Simulation summary

When Li1 Pd2 Si1 [Fm-3m, cubic] is calculated with r2SCAN meta-GGA, the second-order elastic constant C44 is 77.88 GPa, the Poisson's ratio (Hill) is 0.360, the longitudinal wave velocity of the polycrystalline aggregate is 5.179 km s⁻¹, the transverse sound velocity vt of the polycrystalline aggregate is 2.419 km s⁻¹ and the ΘD (elastic) is 346.1 K. Experimentally, it has a Debye temperature of 230 K (polycrystal, calorimetric, T³ term of the low-temperature heat capacity). When Ni3Pd [P-6m2] is calculated with PET-OMat-S (machine-learned potential), the second-order elastic constant C44 is 47.42 GPa, the Poisson's ratio (Hill) is 0.350, the longitudinal wave velocity of the polycrystalline aggregate is 5.311 km s⁻¹, the transverse sound velocity vt of the polycrystalline aggregate is 2.554 km s⁻¹ and the ΘD (elastic) is 372.0 K. When Mn6ZnInC2 [P4/mmm] is calculated with MACE-MPA-0 (machine-learned potential), the second-order elastic constant C44 is 82.88 GPa. We ran r2SCAN+D3(BJ) on Ag1 Au1 Zn2 [Fm-3m, cubic] and found that its second-order elastic constant C44 is 65.47 GPa and its Poisson's ratio (Hill) is 0.397.